Computed values

crystal, symmetry, case, functional, remark, result, measured
WMoN₂, "P3̄m1, trigonal", (101̄0) plane strained biaxially by +1.6%, WC, -, volume 10 Å^3/atom, -
WMoS₂Te₂, "P6̄m2, hexagonal", (101̄0) plane strained biaxially by +0.5%, rev-vdW-DF2, -, volume 21 Å^3/atom, -
Ba3TaTi2O9, P4/mmm, +2% uniaxial strain along [110], DFT-PBE, doubtful, largest atomic spin magnetic moment 0.236 μ_B, -
ZrSSe, I212121, -, HSE06@PBE, -, computed band gap Eg 2.8 eV, "ZrSSe (alloy, P-3m1): band gap 1.32 eV (optical absorption)"
wurtzite InN, "P6₃mc, hexagonal", -, rev-vdW-DF2, -, volume 16 Å^3/atom, volume 15.39 Å³/atom (diffraction)
Zn2NBr, Pnma, -2.4% biaxial strain in the (100) plane, DFT-PBE, -, E_strain 6.631 meV/atom; direction-averaged in-plane stress σip (positive for tension) -2.415 GPa, -
Cd₄SSe₂Te, "C2/m, monoclinic", -, RPBE, -, average DOS within approximately ±0.2 eV of the Fermi level 0.120 states/eV per atom, -
YZnIn, "Imma, orthorhombic", -1.5% [010] uniaxial strain, DFT-PBE, -, average DOS within approximately ±0.2 eV of the Fermi level 0.844 states/eV per atom; E_strain 1.847 meV/atom; uniaxial stress σ (positive in tension) -1.528 GPa, -
Ga₂AlAs₂Sb, "Imm2, orthorhombic", +0.75% [100] uniaxial strain, PBE0@PBE, -, "computed direct gap Eg,dir 1.690 eV", -
antifluorite K2O, Fm-3m, -, DFT (r2SCAN), -, average electron effective mass 0.41 mₑ, -
HfPbTe₂Se₂, -, nanosheet, revPBE, -, average DOS within approximately ±0.2 eV of the Fermi level 0.429 states/eV per atom, -
perovskite Ti₃AlN, -, (001) plane strained biaxially by +0.75%, DFT (r2SCAN), -, E_strain 0.442 meV/atom; direction-averaged in-plane stress σip (positive for tension) 0.643 GPa, -
CrFeRh₄Ge₂, "R3̄m, rhombohedral", -, DFT-PBEsol, -, formation energy from the elements -0.3 eV per atom, -
SiSSe, P3m1, -, LDA (VWN), -, average electron effective mass 0.31 mₑ, -
PbCdSSe, "R3m, rhombohedral", -, DFT-PBEsol, -, formation energy from the elements -0.5 eV per atom, -
Ga₂SeS, "R3m, rhombohedral", strained +1.12% in shear between [11̄00] and [0001], PBE+D3(BJ), doubtful, static dielectric constant ε0 10, -
VSe₂, -, nanosheet, DFT (r2SCAN), doubtful, total magnetic moment per atom 0.3 μ_B/atom, -
SnGe₃, "P4̄m2, tetragonal", (110) plane strained biaxially by +2%, DFT-PBE, -, computed band gap Eg 0.0 eV, -
Nb2CSi, R-3m, -, DFT-PBEsol, without LO-TO splitting, highest optical phonon frequency at Γ 666 cm^-1, -
SnPbHf2O6, Amm2, +1% biaxial strain in the (010) plane, GLLB-SC, -, "computed direct gap Eg,dir 4.240 eV", -
NiCO3, R-3c, spins ferromagnetic, WC, -, total magnetic moment per atom 0.4 μ_B/atom, -
GaB₃N₄, "C2/m, monoclinic", -, r²SCAN+D3(BJ), -, volume 10 Å^3/atom, -
ScHfIr₄, "F4̄3m, cubic", -, SCAN, -, volume 16 Å^3/atom, -
Ti₂WN₃, "P3̄m1, trigonal", -, DFT-PBEsol, -, average DOS within approximately ±0.2 eV of the Fermi level 0.466 states/eV per atom, -
Sm₃Ni₆Ga₂, "Im3̄m, cubic", -, DFT-PBE, -, formation energy from the elements -0.5 eV per atom, -
CuCo₂Ge₂, "Pmma, orthorhombic", (100) plane strained biaxially by -0.8%, DFT-PBE, -, lattice constant a 5.041 Å; b 3.844 Å; lattice constant c 6.624 Å; calculated density 8.452 g cm⁻³; average nearest-neighbor distance 2.405 Å; min. Ge–1NN distance 2.360 Å, -
SrSbP, "P4/nmm, tetragonal", -, SCAN, "doubtful: the k-mesh, or the interpolation on it, may be too coarse", average DOS within approximately ±0.2 eV of the Fermi level 0.089 states/eV per atom, -
HfSSe, "P2₁/m, monoclinic", -1.6% [001] uniaxial strain, r²SCAN+rVV10, -, volume 24 Å^3/atom, -
MgHgBi, "F4̄3m, cubic", -, DFT-PBEsol, -, average DOS within approximately ±0.2 eV of the Fermi level 0.596 states/eV per atom, -
Sc3GaN4, C2/m, -, DFT (r2SCAN), -, bulk modulus B0 214 GPa, -
CoP₃, "Im3̄, cubic", (111) plane strained biaxially by +1.5%, DFT-PBEsol, doubtful, average DOS within approximately ±0.4 eV of the Fermi level 0.061 states/eV per atom, -
NbWS₂Te₂, "P3m1, trigonal", +3% [112̄0] uniaxial strain, rev-vdW-DF2, -, average DOS within approximately ±0.2 eV of the Fermi level 0.637 states/eV per atom, -